Simulation summary

[DFT (LDA)] δ-WN [P-6m2]: density of states within about 0.4 eV of the Fermi level = 0.488 states/eV per atom
[AM05] rhombohedral AuAgC2O6 [R-3], SL with (m, n) = (1, 1) (remark: doubtful: the average over energy may be far from the value at the Fermi level itself, and can even change the other way): density of states within about 0.4 eV of the Fermi level = 0.485 states/eV per atom
[DFT (LDA)] Cu3FeS4 [P-43m]: density of states within about 0.4 eV of the Fermi level = 0.523 states/eV per atom, spin polarisation near the Fermi level = 46.12 %, largest spin moment on one atom = 2.253 μB, magnetocrystalline anisotropy (positive for an easy axis) = 0.000 meV/atom, magnetocrystalline anisotropy per volume (positive for an easy axis) = 0.000 MJ/m³, orbital moment of the most magnetic element = 0.002 μB
[DFT-PBEsol] MoAs2 [C2/m]: volume = 16.6 Å³ per atom [measured: MoAs2 (C2): volume 16.77 Å³/atom (diffraction)]
[DFT-r2SCAN] Ba2H2O2BrCl [P3m1], 2 + 2 superlattice: mean electron mass = 0.41 electron masses
[vdW-DF-cx] trigonal GaAlN2 [P3m1], SL with (m, n) = (1, 1): transverse speed of sound in a polycrystal = 4.867 km/s, elastic Debye temperature = 721.0 K
[MACE-MPA-0 (machine-learned potential)] orthorhombic RuAlTi [Pmma], SL with (m, n) = (2, 2): energy of formation = -0.48 eV per atom
[MACE-MPA-0 (machine-learned potential)] trigonal LuGdO3 [P-3m1], SL with (m, n) = (2, 2): bulk modulus = 155 GPa